Simulation summary

## Ba<sub>3</sub>GaTiN<sub>4</sub> (P1)
DFT (r2SCAN) results
V/N: 19 Å3/atom

## Rb<sub>6</sub>Hg<sub>3</sub>PbSn<sub>2</sub> (Cmcm)
r2SCAN+rVV10 results
V/N: 39 Å3/atom

## Mn<sub>2</sub>MoO<sub>6</sub> (P-1)
r2SCAN+U results
V/N: 11 Å3/atom

## Cu2ZnMnIn2O6 (Pm)
r2SCAN+U results
V/N: 13 Å3/atom

## LiMgZnCoMn<sub>2</sub>O<sub>8</sub> (P2<sub>1</sub>2<sub>1</sub>2<sub>1</sub>)
r2SCAN+U results
V/N: 10 Å3/atom

## Ga<sub>2</sub>V<sub>2</sub>S<sub>5</sub> (R-3m)
DFT (r2SCAN) results
V/N: 20 Å3/atom

## V<sub>4</sub>WO<sub>9</sub> (P-1)
r2SCAN+U results
V/N: 13 Å3/atom

## Mg2P3I (R-3m)
DFT (r2SCAN) results
V/N: 33 Å3/atom

## Be<sub>15</sub>SiB<sub>2</sub>C<sub>6</sub> (Imm2)
DFT (r2SCAN) results
V/N: 7 Å3/atom

## Ge<sub>3</sub>Se<sub>7</sub> (R-3m)
r2SCAN+rVV10 results
V/N: 24 Å3/atom

## Ba<sub>5</sub>CAs<sub>2</sub> (P-1)
DFT (r2SCAN) results
V/N: 37 Å3/atom

## Ca<sub>2</sub>TiSe<sub>4</sub> (P1)
DFT (r2SCAN) results
V/N: 25 Å3/atom

## V<sub>2</sub>ZnSn<sub>2</sub> (P3m1)
DFT (r2SCAN) results
V/N: 19 Å3/atom

## Ag2RhHfO5 (P21/m)
DFT (r2SCAN) results
V/N: 13 Å3/atom

## YMgPTe (Pnma)
r2SCAN+rVV10 results
V/N: 25 Å3/atom

## LiMnSi<sub>2</sub>B<sub>12</sub> (Pnma)
DFT (r2SCAN) results
V/N: 9 Å3/atom

## YZn<sub>3</sub>Ga (I4mm), no spin
r2SCAN+rVV10 results
V/N: 18 Å3/atom

## Fe<sub>3</sub>Al<sub>2</sub> (I4<sub>1</sub>/amd)
DFT (r2SCAN) results
V/N: 12 Å3/atom

## Mn<sub>7</sub>C (Pmm2)
DFT (r2SCAN) results
V/N: 13 Å3/atom

## InMo<sub>2</sub>N<sub>3</sub> (P6<sub>3</sub>/mmc)
DFT (r2SCAN) results
V/N: 12 Å3/atom

## Ag<sub>2</sub>PdO<sub>2</sub> (Immm)
DFT (r2SCAN) results
V/N: 14 Å3/atom
experimental value: volume 13.56 Å³/atom (diffraction)

## Cu<sub>2</sub>HgSn<sub>2</sub>O<sub>4</sub> (Pm)
r2SCAN+rVV10 results
V/N: 13 Å3/atom

## SrLaCrRuO6 (P21)
DFT (r2SCAN) results
V/N: 12 Å3/atom

## GeSbSe<sub>4</sub> (Pm)
r2SCAN+rVV10 results
V/N: 28 Å3/atom

## Zr<sub>3</sub>TaTc<sub>4</sub>C<sub>4</sub> (Pma2)
DFT-PBEsol results
V/N: 13 Å3/atom

## AgCo<sub>2</sub>O<sub>4</sub> (P2/c)
r2SCAN+U results
V/N: 12 Å3/atom

## V<sub>3</sub>CrFe<sub>2</sub> (P4/mmm)
DFT (r2SCAN) results
V/N: 13 Å3/atom

## NiP (Cmc21)
DFT (r2SCAN) results
V/N: 12 Å3/atom
experimental value: NiP (Pbca): volume 12.72 Å³/atom (diffraction)

## Ga3O4 (Pnnm)
DFT (r2SCAN) results
V/N: 11 Å3/atom

## YBeO<sub>2</sub>F (Pnma)
DFT (r2SCAN) results
V/N: 12 Å3/atom

## MgGeO<sub>2</sub> (Pca2<sub>1</sub>), no spin
DFT (r2SCAN) results
V/N: 15 Å3/atom

## BiFeInTe4 (P-1)
r2SCAN+rVV10 results
V/N: 33 Å3/atom